Simulation summary

crystal, symmetry, system, experiment, functional, remark, result
Mg2SSe, P3m1, -, -, PBE+D3(BJ), -, theoretical VBM–CBM gap 2.93 eV
Cd3ZnSe4, P-43m, fixed Cd3ZnS4 cell, -, B3LYP, -, theoretical VBM–CBM gap 2.26 eV
Mn2HgSeTe2, P3m1, fixed Zn2HgSeTe2 cell, -, PW91, -, D(E) averaged from about 0.2 eV below to about 0.2 eV above EF 0.313 states/eV per atom; DOS spin polarization near EF -43.95 %; highest spin magnetic moment among all atomic sites 4.223 μB
CaMg2PBi, P3m1, -, -, GW (G₀W₀@PBE), -, theoretical VBM–CBM gap 1.27 eV
PdCo4Si10, I4/mmm, -, -, GGA-PBE, -, D_calc 5.136 g/cc; mean nearest-neighbour (NN) spacing 2.321 Å; a 3.786 Å; lattice parameter c 28.11 Å; mean distance d_avg of the 8 nearest atoms from the Pd site 2.524 Å
HZO, P-4m2, under biaxial strain of +2.4% in the (001) plane, -, HSE06+D3(BJ), -, theoretical VBM–CBM gap 5.50 eV
Mg5Zn2O7, C2/m, +1.5% biaxial strain in the (100) plane, -, rigid-ion Morse (force field), -, energy difference ΔE with respect to the unstrained lattice 4.405 meV per atom; mean biaxial stress (tension positive) 4.891 GPa
Mg4PBr5, P-62m, fixed Mg4PCl5 cell, -, GGA-PBE, -, min. optical phonon freq. at Γ (imag. as negative) 35.31 cm^-1
TaNbCN, P3m1, uniaxial [1-100] strain of -0.5%, -, GGA-PBE, -, volume 11.2 A^3/atom
MnCo, Pm-3m, -, -, GGA-PBE, -, total magnetic moment per atom 2.02 μB/atom
CoPtPd2Si4, Pm, "under uniaxial strain of +1.5% in the [001] direction, other dimensions fixed", -, MACE-MPA-0 (machine-learned potential), -, "energy difference ΔE with respect to the unstrained lattice 2.471 meV per atom; uniaxial stress (+ tensile, − compressive) 3.681 GPa"
AgCuN, P63/mmc, started as P63/mmc, -, GGA-PBEsol, -, heat of formation 0.75 eV atom⁻¹
wurtzite AlN, P63mc, "+2.4% uniaxial strain along [11-20], other dimensions held", -, GGA-PBEsol, -, "energy difference ΔE with respect to the unstrained lattice 6.768 meV per atom; uniaxial stress (+ tensile, − compressive) 8.649 GPa"
monoclinic tungsten trioxide, P21/c, under biaxial strain of +3% in the (001) plane, unstrained WO3 (P21/c): volume 13.22 Å³/atom (diffraction), GGA-PBE, -, volume 14.6 A^3/atom
MnFeNi6, P4/mmm, -, -, LDA, doubtful: it includes the strain energy of another functional's geometry, heat of formation -0.01 eV atom⁻¹
YNi2F8, I-42m, -, -, PBE+U, -, total magnetic moment per atom 0.46 μB/atom
BiLiOS, P4/nmm, -, -, LDA, -, directionally averaged hole effective mass (harmonic mean) 0.856 mₑ; VRH shear modulus G 43.29 GPa; isotropic Young's modulus in the Voigt–Reuss–Hill (VRH) scheme 109.9 GPa; single-crystal elastic constant C11 159.3 GPa; single-crystal elastic constant C12 68.48 GPa
LiAg2Ga, Fm-3m, fixed LiAg2Al cell, -, PET-MAD-S 1.6 (machine-learned potential), -, bulk modulus B0 76 GPa
Zr2VWSe8, -, "free-standing 2D crystal, fixed Zr2VWS8 cell", -, GGA-PBE, -, D(E) averaged from about 0.2 eV below to about 0.2 eV above EF 0.553 states/eV per atom; DOS spin polarization near EF 32.60 %
TaNbO5, Pm, uniaxial [001] strain of +2%, -, HSE, -, theoretical lowest direct band-gap energy E_dir 4.175 eV
MgCdZn2O4, P4mm, fixed MgCdSn2O4 cell, -, r2SCAN+rVV10, -, theoretical VBM–CBM gap 0.00 eV
Ti2MnFe, P4/mmm, "+2.25% biaxial strain in the (001) plane, other dimensions held", -, GGA-PBE, -, D(E) averaged from about 0.2 eV below to about 0.2 eV above EF 0.629 states/eV per atom; average Fermi velocity 3.811 10⁵ m/s; DOS spin polarization near EF -53.41 %; highest spin magnetic moment among all atomic sites 0.846 μB; energy difference ΔE with respect to the unstrained lattice 17.44 meV per atom; mean biaxial stress (tension positive) 9.002 GPa
W3MoGeSi7, Amm2, under biaxial strain of -1.5% in the (010) plane, -, r²SCAN, -, D(E) averaged from about 0.4 eV below to about 0.4 eV above EF 0.101 states/eV per atom; energy difference ΔE with respect to the unstrained lattice 10.57 meV per atom; mean biaxial stress (tension positive) -8.546 GPa
Al5P3As2, I-4m2, on the lattice of Ga5P3As2, -, GGA-PBE, -, theoretical VBM–CBM gap 1.48 eV